Computed values

formula, space group, case, functional, result, lab value
Nb2Ru3IrCo2, "Pmm2, no. 25", pressure: 5 GPa, DFT (r2SCAN), a 3.775 Å; unit-cell edge length b 3.821 Å; c-axis lattice parameter 7.480 Å; D_calc 12.30 g/cm3; ⟨dNN⟩ 2.621 Å; shortest Ir nearest-neighbour distance 2.644 Å, -
ZnCuAl4O8, "F-43m, no. 216", pressure: 2 GPa, DFT (r2SCAN), a 8.053 Å; D_calc 4.640 g/cm3; ⟨dNN⟩ 1.910 Å; shortest Cu nearest-neighbour distance 1.945 Å; largest Cu–ligand distance in the first coordination shell 1.945 Å; volumetric strain -0.925 %, -
RbCeTe2, "R-3m, no. 166", -, DFT (PBEsol), a 4.601 Å; c-axis lattice parameter 25.17 Å; D_calc 5.192 g/cm3; ⟨dNN⟩ 3.283 Å, "a = 4.652, c = 25.336 Å (diffraction)"
Sr2FeCuO4, C2/m, at 4.5 GPa, hybrid DFT (HSE06), a 15.49 Å; unit-cell edge length b 3.497 Å; c-axis lattice parameter 8.439 Å; D_calc 5.214 g/cm3; ⟨dNN⟩ 1.965 Å; shortest O nearest-neighbour distance 1.788 Å, -
Nb3Mo2Ru5, "P4/mmm, no. 123", -, DFT (r2SCAN), a 2.933 Å; c-axis lattice parameter 17.85 Å; D_calc 10.55 g/cm3; ⟨dNN⟩ 2.697 Å, -
C2H7N3O2, "P-1, no. 2", -, r2SCAN+D3(BJ), a 4.256 Å; unit-cell edge length b 6.265 Å; c-axis lattice parameter 8.424 Å; D_calc 1.630 g/cm3; ⟨dNN⟩ 1.126 Å; shortest N nearest-neighbour distance 1.029 Å, "a = 4.345, b = 6.295, c = 8.543 Å (single crystal, 293 K, single-crystal X-ray diffraction, on the paper's own axes)"
PdAgCuS4, "Imma, no. 74", pressure: 3 GPa, DFT (r2SCAN), a 6.617 Å; unit-cell edge length b 7.017 Å; c-axis lattice parameter 10.87 Å; D_calc 5.344 g/cm3; ⟨dNN⟩ 2.333 Å; shortest Ag nearest-neighbour distance 2.410 Å, -
C3H9ISn, "P21/m, no. 11", pressure: 1.5 GPa, r2SCAN+D3(BJ), a 6.295 Å; unit-cell edge length b 7.796 Å; c-axis lattice parameter 6.626 Å; D_calc 2.972 g/cm3; ⟨dNN⟩ 1.284 Å; shortest I nearest-neighbour distance 2.804 Å, -
CrAs2, Pnn2, at 10 GPa, DFT (r2SCAN), a 5.313 Å; unit-cell edge length b 6.193 Å; c-axis lattice parameter 2.966 Å; D_calc 6.869 g/cm3; ⟨dNN⟩ 2.412 Å; shortest As nearest-neighbour distance 2.405 Å, -
CoCu2Al4, "C2/m, no. 12", +3% (001) biaxial strain, DFT (r2SCAN), a 8.590 Å; unit-cell edge length b 2.857 Å; c-axis lattice parameter 7.607 Å; D_calc 5.228 g/cm3; ⟨dNN⟩ 2.538 Å; shortest Cu nearest-neighbour distance 2.612 Å, -
Cu8Ga, "I4/mmm, no. 139", -, DFT (r2SCAN), a 7.629 Å; c-axis lattice parameter 3.647 Å; D_calc 9.045 g/cm3; ⟨dNN⟩ 2.527 Å; shortest Cu nearest-neighbour distance 2.514 Å; largest Cu–ligand distance in the first coordination shell 2.573 Å, -
CsOsF6, R-3m, +1% uniaxial strain along [1-100], hybrid DFT (HSE06), a 8.175 Å; c-axis lattice parameter 8.203 Å; D_calc 4.618 g/cm3; ⟨dNN⟩ 2.052 Å; shortest Os nearest-neighbour distance 1.892 Å; largest Os–ligand distance in the first coordination shell 1.893 Å, -
ordered In0.5Ga0.5P0.5Sb0.5, "R3m, no. 160", -3% [11-20] uniaxial strain, DFT (r2SCAN), a 4.250 Å; c-axis lattice parameter 42.39 Å; D_calc 5.182 g/cm3; ⟨dNN⟩ 2.546 Å; shortest Sb nearest-neighbour distance 2.651 Å; largest Sb–ligand distance in the first coordination shell 2.782 Å, -
MnAl6, "Cmcm, no. 63", -, DFT (r2SCAN), a 7.483 Å; unit-cell edge length b 6.404 Å; c-axis lattice parameter 8.732 Å; D_calc 3.442 g/cm3; ⟨dNN⟩ 2.482 Å; shortest Mn nearest-neighbour distance 2.414 Å, "a = 7.552, b = 6.498, c = 8.87 Å (on the paper's own axes), density = 3.307 g/cm³ (X-ray)"
Cu3VO4, I-42m, -, DFT (r2SCAN), a 4.542 Å; c-axis lattice parameter 8.940 Å; D_calc 5.502 g/cm3; ⟨dNN⟩ 1.863 Å, -
NbMoIr2Co4, "Cmmm, no. 65", -, DFT (PBEsol), a 7.286 Å; unit-cell edge length b 7.406 Å; c-axis lattice parameter 3.700 Å; D_calc 13.46 g/cm3; ⟨dNN⟩ 2.577 Å, -